Calculated properties

r²SCAN predicts that Cd2SiS4 (I-4) has a cell volume per atom of 23.2 Å^3/atom.
GGA-PBE predicts that NaSrBi (P-62m) has a cell volume per atom of 34.2 Å^3/atom.
GGA-PBE gives SiP2O7 (I-4) a cell volume per atom of 23.3 Å^3/atom. Measurements on SiP2O7 (P21/c) find a volume of 10.88 Å³/atom (diffraction).
r2SCAN+rVV10 predicts that Zr2NCl2 (R-3m) has a cell volume per atom of 17.9 Å^3/atom.
r²SCAN gives Hf(CN2)2 (C2/c) a cell volume per atom of 16.3 Å^3/atom.
r2SCAN+U gives NiF3 (nickel fluoride) (P2_1/c) a cell volume per atom of 11.0 Å^3/atom.
GGA-PBE predicts that Ca3Ir4Si4 (I-43m) has a cell volume per atom of 18.9 Å^3/atom. In experiments on it, the volume is 18.55 Å³/atom (diffraction).
r²SCAN gives Cr5Si3 (chromium silicide) (I4/mcm) a cell volume per atom of 12.1 Å^3/atom. As measured, Cr5Si3 (I4/mcm) has a volume of 12.18 Å³/atom (diffraction).
r²SCAN predicts that RbGdPdO3 (C2/m) has a cell volume per atom of 15.9 Å^3/atom.
r²SCAN predicts that Li2MgHfS4 (lithium magnesium hafnium sulfide) (I-4m2) has a cell volume per atom of 17.6 Å^3/atom.
r²SCAN gives CsCa(CO3)F (P-62m) a cell volume per atom of 16.2 Å^3/atom. In experiments on it, the volume is 16.19 Å³/atom (293 K, diffraction).
GGA-PBE gives Ta3Ni3OsB (tantalum nickel osmium boride) (Cmcm) a cell volume per atom of 13.2 Å^3/atom.
r²SCAN predicts that Mn2PdO4 (manganese palladium oxide) (Imma) has a cell volume per atom of 11.3 Å^3/atom.
r²SCAN predicts that CsNaSi2 (C2/c) has a cell volume per atom of 33.8 Å^3/atom.
r²SCAN gives HoPt4Sb (holmium platinum antimonide) (F-43m) a cell volume per atom of 18.3 Å^3/atom.
r2SCAN+rVV10 gives Cs2AgGaBr6 (cesium silver gallium bromide) (P2_1/m) a cell volume per atom of 35.8 Å^3/atom.